DFT results

zinc-blende cadmium telluride (F4̄3m) by SCAN → average volume per atom 34 A^3/atom [lab value: volume 34.01 Å³/atom (diffraction)]
ordered Mg₀.₅Zn₀.₅Se (P3m1) by PBEsol+D3 → average volume per atom 24 A^3/atom
NiAg₁₁Sn₃Sb (Pm) by r2SCAN → unit cell dimension a 5.154 Å, b lattice parameter 4.747 Å, c-axis length 12.08 Å, calculated density 9.682 g/cm³, mean nearest-neighbour distance 2.855 Å, conventional-cell β 90.80 °
Tl₂LiSbI₆ (Fm3̄m) by PBEsol → ΔH_f -0.7 eV per atom
WSn₂ReS₈ (P3m1) by LDA → average volume per atom 19 A^3/atom
TaMo (Pm3̄m) by r2SCAN → D(E) averaged from about 0.2 eV below to about 0.2 eV above E_F 0.612 states/eV per atom, average electron speed at the Fermi level 7.676 10⁵ m/s
hafnium indium carbide MAX phase (P6₃/mmc), +3% biaxial strain in the (0001) plane by PBE → D(E) averaged from about 0.2 eV below to about 0.2 eV above E_F 0.256 states/eV per atom, average in-plane stress (tensile positive) 8.364 GPa
L12 Ni3Ge (Pm-3m), at 8 GPa by PET-OMAD-S (machine-learned potential) (remark: without LO-TO splitting) → highest-frequency Γ mode without LO–TO splitting 314 cm^-1